rigid-ion Morse (force field) run on ordered Mg0.5Zn0.5O (space group I4_1/amd) finished: volume = 9.3 Å3/atom
DFT-PBEsol run on Si3GeC2 (space group C2) finished: volume = 13.4 Å3/atom
DFT-r2SCAN run on tetragonal BaTiO3 (space group P4mm) finished: volume = 13.0 Å3/atom [experiment: volume 12.81 Å³/atom (298 K, diffraction)]
DFT-PBEsol run on ordered Hf0.5Zr0.5STe0.5Se0.5 (space group C2) finished: volume = 31.7 Å3/atom
DFT-PBE run on Cs7K5In2As6 (space group Pm) finished: volume = 42.2 Å3/atom
PBE+D3(BJ) run on ReS4W (space group Cm) finished: volume = 17.1 Å3/atom
optB88-vdW run on zinc-blende Si0.5Ge0.5 (space group F-43m) finished: volume = 22.1 Å3/atom
PET-OMat-S (machine-learned potential) run on anticotunnite sodium sulfide finished: volume = 21.8 Å3/atom [experiment: Na2S (Fm-3m): volume 23.39 Å³/atom (diffraction)]
vdW-DF-cx run on LaOI (lanthanum oxyiodide) (space group P4/nmm) finished: volume = 25.6 Å3/atom [experiment: volume 26.12 Å³/atom (diffraction)]
SevenNet-0+D3(BJ) (machine-learned potential) run on Ba3SrZr4O12 (space group Im-3m) finished: volume = 15.0 Å3/atom
DFT-r2SCAN run on GaBAs2 (space group P-4m2) finished: volume = 18.0 Å3/atom
PET-OMAD-S+D3(BJ) (machine-learned potential) run on ordered In0.5Ga0.5S0.5Se0.5 (space group R3m) finished: volume = 23.7 Å3/atom